DFT results

Within LAK, LaLuAl2O6 [Imm2, no. 44] is found to have a volume per atom of 11 Å3/atom. When Fe2O3 (R-3c) is measured, the volume is 10.06 Å³/atom (diffraction). Fe2O3 [R-3c] was studied in rigid-ion Morse (force field), where its volume per atom equals 10 Å3/atom.